DFT results

According to revTPSS, BaCaVO4 (I4mm) has a N(E) within ~0.2 eV of EF of 0.357 states/eV per atom, an electron spin polarization in an energy window around EF of 85.57 % and a largest atomic spin magnetic moment of 0.784 Bohr magnetons.

According to DFT-PBE, AlNbC2 (R-3m) has a N(E) within ~0.2 eV of EF of 0.185 states/eV per atom, a ⟨vF⟩ of 6.733 10⁵ m/s, a GH of 128.3 GPa, a Hill Young's modulus EH of 326.6 GPa, an elastic modulus C11 of 495.6 GPa and an elastic modulus C12 of 126.7 GPa.

At the PBE+D3(BJ) level, NbReS2Te2 (P-6m2) (at p = 4 GPa) shows an a-axis lattice constant of 3.313 Å, a cell parameter along the c axis of 12.41 Å, a calculated density of 8.424 g/cm3, a mean nearest-neighbour (NN) spacing of 2.581 Å, a minimum first-shell coordination distance d_min of Re of 2.396 Å and a longest Re bond length in the first coordination shell of 2.396 Å.

At the PBE+D3(BJ) level, V2S3Se (P3m1) shows a N(E) within ~0.4 eV of EF of 0.506 states/eV per atom, an electron spin polarization in an energy window around EF of -14.93 % and a largest atomic spin magnetic moment of 0.740 Bohr magnetons.

According to revPBE, Au2In3Sn (R-3m) (R-3m chemical order, 50% hetero-pairs) (remark: doubtful: it includes the strain energy of another functional's geometry) has a relative energy vs. R3m ordering of -1.231 meV atom⁻¹.

According to rVV10, thortveitite-type Cd2As2O7 (C2/m) has a hole conductivity effective mass (directional harmonic mean) of 1.589 m₀.

At the DFT-PBEsol level, Ta2W2MoN5 (C2) shows an a-axis lattice constant of 6.402 Å, a b lattice parameter of 4.989 Å, a cell parameter along the c axis of 6.435 Å, a calculated density of 14.47 g/cm3, a mean nearest-neighbour (NN) spacing of 2.176 Å and an angle between the a and c axes of the conventional cell of 90.12 °.

According to optB88-vdW, MoSSe (P3m1) (remark: without LO-TO splitting) has a highest-frequency Γ mode without LO–TO splitting of 366 cm⁻¹. Experimentally, MoSSe (Janus 2H-type monolayer, P3m1) has a highest zone-centre phonon of 441 cm⁻¹ (monolayer, 298 K, Raman).

At the DFT-PBEsol level, Hf3NbO8 (Pmm2) shows an E_form of -3.3 eV atom⁻¹.

According to PET-MAD-S 1.6+D3(BJ) (machine-learned potential), zirconium titanate (ZrTiO4) (Cmmm) (+1.5% strain along the [001] axis, no transverse cell relaxation) (remark: without LO-TO splitting) has a highest-frequency Γ mode without LO–TO splitting of 788 cm⁻¹. When unstrained ZrTiO4 (zirconium titanate, Zr/Ti disordered, Pbcn) is measured, the highest zone-centre phonon is 790 cm⁻¹ (powder, Raman spectroscopy).

According to HSE06@PBE, hexagonal boron nitride ((0001) biaxial strain, ε = -1.5%) has a calculated Eg^dir of 4.978 eV. In experiments on BN (hexagonal (layered), P63/mmc), the smallest direct gap is 6.42 eV (film, 300 K, photocurrent excitation spectroscopy).

At the HSE06@PBE level, thallous chloride (TlCl) (Cmcm) (+1% biaxial strain parallel to (100), zero out-of-plane strain) shows a calculated Eg^dir of 2.972 eV. When unstrained TlCl (Pm-3m) is measured, the smallest direct gap is 3.42 eV.

At the PET-MAD-S 1.6 (machine-learned potential) level, PbCdH4 (P4/mmm) (remark: without LO-TO splitting) shows a highest-frequency Γ mode without LO–TO splitting of 1043 cm⁻¹.

According to DFT-PBEsol, Mo3C2Si (P63/mmc) has a V/N of 12 Å3/atom.

At the DFT-PBEsol level, PdPtGe2 (Pmc21) shows a calculated density of 11.58 g/cm3, a mean nearest-neighbour (NN) spacing of 2.485 Å, an a-axis lattice constant of 3.644 Å, a b lattice parameter of 6.138 Å, a cell parameter along the c axis of 5.728 Å and a minimum pair distance r_min around Pt sites of 2.476 Å.

According to SevenNet-l3i5 (machine-learned potential), β-lead(IV) oxide (-2% strain applied along the [001] axis) has an energy relative to the unstrained structure of 2.761 meV atom⁻¹ and a uniaxial stress σ (positive in tension) of -3.032 GPa.

At the PW91 level, wurtzite SiGe (P63mc) (+1% uniaxial strain along [1-100]) shows a lowest Γ-point phonon frequency excluding acoustic modes (imaginary reported as negative) of 68.99 cm⁻¹.

At the DFT-PBE level, an atomically thin sheet of Fe4Se3Te (remark: doubtful) shows a WF of 4.1 eV.

At the PBE+D3(BJ) level, HfZrTiN3 (P3m1) shows a V/N of 11 Å3/atom.

At the rSCAN level, HfTiN2 (P-6m2) shows an E_form of -1.9 eV atom⁻¹.

At the PBE+D3(BJ) level, 3R-tungsten disulphide (R3m) (-4.5% biaxial strain parallel to (0001), zero out-of-plane strain) shows an energy relative to the unstrained structure of 75.91 meV atom⁻¹ and an average in-plane stress (tensile positive) of -16.96 GPa.

According to DFT-PBEsol, TiWNi3Al3 (R3m) has a V/N of 13 Å3/atom.

At the PET-OMat-S (machine-learned potential) level, Pt2GaBi (Pmmn) ((001) biaxial strain, ε = -1%) shows a V/N of 20 Å3/atom.

According to DFT-r2SCAN, Al5P4As (I-4) has a V/N of 21 Å3/atom.

At the Tersoff (force field) level, ST12 carbon shows a K0 of 259 GPa. Experiment gives C (diamond) a bulk modulus of 443 GPa (isothermal).

At the DFT-r2SCAN level, TaSbO5 (I4mm) (at p = 5 GPa) shows a conduction-band effective mass of 1.24 m₀.

At the WC level, Pb3S2Se (P-3m1) (-1% biaxial strain in the (0001) plane) shows an energy relative to the unstrained structure of 1.325 meV atom⁻¹ and an average in-plane stress (tensile positive) of -0.808 GPa.

According to DFT-PBE, GeSi3 (R3m) (+1.5% biaxial strain in the (0001) plane) has a V/N of 22 Å3/atom.

At the DFT (LDA) level, corundum-type Ti2O3 (R-3c) (+1% biaxial strain in the (10-10) plane, other dimensions held) shows an energy relative to the unstrained structure of 3.476 meV atom⁻¹ and an average in-plane stress (tensile positive) of 5.434 GPa.

At the DFT-PBEsol level, MgCdZn2O4 (P3m1) ((0001) biaxial strain, ε = -0.75%) shows a lattice strain perpendicular to the (0001) planes of 0.750 %.

According to DFT (LDA), spinel cadmium aluminum oxide (Fd-3m) (remark: doubtful: it includes the strain energy of another functional's geometry) has an E_form of -2.7 eV atom⁻¹. As measured, CdAl2O4 (Fd-3m) has a formation enthalpy of -1917 kJ/mol (298 K, Kubaschewski's thermochemical tables).

According to DFT-PBEsol, lead metastannate (PbSnO3) (I4/m) (-3% biaxial strain parallel to (001), zero out-of-plane strain) has a mean nearest-neighbour (NN) spacing of 2.029 Å, a minimum first-shell coordination distance d_min of Sn of 1.950 Å and a longest Sn bond length in the first coordination shell of 2.214 Å.